Calculated properties

| crystal | space group | system | functional | remark | result | experiment |
|---|---|---|---|---|---|---|
| Cs2Y2Ti3O10(100) | P21/c | - | r2SCAN+U+rVV10 | - | ionization potential 2.89 eV | - |
| Cs3Pt2Se4 | C2/c | - | GGA-PBEsol | - | theoretical band gap 0.00 eV | - |
| CuPt2O3 | P2/m | (001) surface, slab: large | r²SCAN | - | adsorption energy of H2O by r2SCAN -0.93 eV; adsorption energy of NH3 by r2SCAN -1.36 eV; adsorption energy of H2O less that of NH3 by r2SCAN 0.44 eV | - |
| Tl2SnTe5 | I4/mcm | - | r2SCAN+rVV10 | - | volume 33.4 Å³ per atom | - |
| Sc2MoC2Cl | P-3m1 | - | r²SCAN | - | net moment 0.00 μB per atom | - |
| NaMg7Hg23BS32 | Cm | - | HSEsol | - | theoretical band gap 1.31 eV | - |
| Y2Mg2Si2Te | R-3m | (01-15) surface | r²SCAN | on (01−15), N next to Y, H to Si and Y | barrier to splitting adsorbed NH3 in r2SCAN 1.04 eV; transition-state energy for splitting NH3 in r2SCAN -0.07 eV; energy of NH3's fragments side by side in r2SCAN -0.50 eV | - |
| MgSc2HfTe6 | Fdd2 | - | r2SCAN+rVV10 | - | shear modulus 26 GPa; Young's modulus 64 GPa | - |
| IrGe2(110) | Fm-3m | - | r²SCAN | - | surface energy 1.03 J/m² | - |
| Ge3As2Te6 | R-3m | - | HSE | - | theoretical least direct gap 0.44 eV | - |
| beta-MnO2 | P42/mnm | - | r2SCAN+rVV10 | - | bulk modulus 260 GPa | bulk modulus 260 GPa (pyrolusite, isothermal) |
| BAs | P63mc | - | r2SCAN+rVV10 | - | volume 13.6 Å³ per atom | BAs (F-43m): volume 13.63 Å³/atom (diffraction) |
| La2MoO6(101) | I-42m | - | band alignment (HSE06, as a correction to r2SCAN) | about 0.5 eV less on a face of like energy | barrier for electrons from GaN by HSE06 1.66 eV | - |
| V5Mn2Ru(110) | P4/mmm | - | r²SCAN | - | surface energy 2.67 J/m² | - |
| Ba2LuScH2O4 | P3121 | - | r2SCAN+U, at the ground state's structure | - | estimated depth of Ce³⁺'s 5d level below the conduction band 0.72 eV | - |
| SrIBr | P-3m1 | - | r²SCAN | - | net moment 0.00 μB per atom | - |
| Rh | P-62m | - | r²SCAN | - | density 12.17 g/cm³; energy above competing phases 76 meV/atom; cohesive energy 5.36 eV/atom; states at Fermi level 1.26 per eV per atom | Rh (Fm-3m): cohesive energy 554 kJ/mol; Rh (fcc, Fm-3m): density 12.5 g/cm³ (298 K) |
| Ca3NTe(100) | Pm-3m | - | r²SCAN | - | surface energy 0.25 J/m² | - |
| FrLi3Al8Sb4Te8 | I-4m2 | - | r2SCAN+D4 | - | net moment 0.00 μB per atom | - |
| Lu6Mg3O2N2Se6F2 | P-1 | - | r2SCAN+rVV10 | - | energy of formation -2.51 eV per atom | - |
| LiGeSi3As4 | Pbam | - | r2SCAN+rVV10, for its lowest face | - | surface energy 0.31 J/m²; ionisation energy of the face 4.87 eV | - |
| CsMo3Te3 | P63/m | hydrogen at an interstitial site (H(i)) | r2SCAN+rVV10 | - | volume that one added H atom takes up 1.8 Å³; change of the cell's net moment with one H atom added 0.00 μB | - |
| Ni(HNO3)(NO3)2 | P1 | - | r2SCAN+U+rVV10 | the magnetic order is undecided | largest atomic moment 1.70 μB; magnetisation 0.16 T; lead of parallel spins over the best other order 0.0 meV per magnetic atom | - |
| Ca5Zn7Mo6O30 | P1 | - | derived from HSE06, and from the study of self-trapping (r2SCAN, with the carrier's self-interaction removed), with any spin-orbit correction | - | theoretical band gap, with any spin-orbit shift, less the depth of the self-trapped electron's level 1.21 eV | - |
| Li6MgTe4 | P-4m2 | (203) surface | r²SCAN | - | surface energy 0.35 J/m² | - |
| Zn3Ge7P6 | I-43m | - | HSE | - | theoretical band gap 0.92 eV | - |
| Pt3Te2 | R-3m | - | r2SCAN+rVV10 | - | energy of formation -0.20 eV per atom | - |
| Bi9VO16 | P4/n | - | r²SCAN | - | binding energy of a hydrogen-like donor 15.0 meV; orbital radius of a hydrogen-like donor 11.9 Å; static permittivity that screens a point charge 40.6 | - |
| CdZn2As2 | P42/nmc | - | r²SCAN | - | energy of formation -0.20 eV per atom | - |
| Ta3Co2Si | Fd-3m | - | r²SCAN | - | spin polarisation of the current, negative for the minority spin -11 %; lowest plasma frequency of any direction 1.77 eV; highest plasma frequency of any direction 1.77 eV; resistivity times mean free path 26.4 10⁻¹⁶ Ω m²; resistivity times mean free path, along the best axis 26.4 10⁻¹⁶ Ω m²; resistivity times mean free path, along the worst axis 26.4 10⁻¹⁶ Ω m² | - |
| Ba3SnSe3S | R3m | - | r2SCAN+rVV10 | - | volume 33.9 Å³ per atom | - |
| LiCuO2 | P-4m2 | - | r2SCAN+U | - | shear modulus 45 GPa; Young's modulus 112 GPa | - |